[r²SCAN] ordered TaSi0.5Ge0.5 (space group Pmmm): volume = 16.1 Å³ per atom
[GFN1-xTB (tight binding)] HfTi5N6 (space group C2/m), -1.6% uniaxial strain along [100]: volume = 9.2 Å³ per atom
[r2SCAN+rVV10] alpha-GeSe (space group Pnma), -0.75% uniaxial strain along [001]: volume = 23.6 Å³ per atom; vs experiment: unstrained GeSe (Pnma): volume 22.57 Å³/atom (diffraction)
[GGA-PBE] zinc-blende InP: volume = 26.3 Å³ per atom; vs experiment: volume 25.41 Å³/atom (diffraction)
[r²SCAN] Sn2Ba3Te7 (space group I4/mmm), at 2 GPa: volume = 36.1 Å³ per atom
[GGA-PBE] ordered PbMo0.5W0.5O4 (space group I-4): volume = 15.8 Å³ per atom
[MACE-MPA-0 (machine-learned potential)] Cu2Na2TeO6 (space group C2/m): volume = 13.1 Å³ per atom; vs experiment: volume 12.23 Å³/atom (200 K, diffraction)
[PET-OMat-S (machine-learned potential)] ordered In0.5Ga0.25Al0.25N (space group Pm): volume = 13.6 Å³ per atom
[r²SCAN] rhombohedral Al4C3 (space group R-3m): volume = 11.4 Å³ per atom; vs experiment: volume 11.42 Å³/atom (diffraction)
[GGA-PBEsol] HfGeSi2O8 (space group I-4m2): volume = 10.1 Å³ per atom
[r²SCAN] rock-salt InSb (space group Fm-3m): volume = 28.2 Å³ per atom; vs experiment: InSb (F-43m): volume 33.98 Å³/atom (diffraction)
[CHGNet 0.3.0 (machine-learned potential)] CrLaGe3 (space group P63/mmc), -2% biaxial strain in the (0001) plane: volume = 19.0 Å³ per atom; vs experiment: unstrained CrLaGe3 (P63/mmc): volume 19.20 Å³/atom (295 K, diffraction)
[GGA-PBEsol] δ-MgB2H8, +1% biaxial strain in the (100) plane: volume = 8.5 Å³ per atom
[GGA-PBEsol] ZrPbSr2O6 (space group Fm-3m), at 7.5 GPa: volume = 13.9 Å³ per atom
[PET-OMAD-S (machine-learned potential)] SrPbTi2O6 (space group Fm-3m), -1.5% uniaxial strain along [111]: volume = 11.8 Å³ per atom
[GGA-PBEsol] Zr3W3C5 (space group Cm): volume = 12.2 Å³ per atom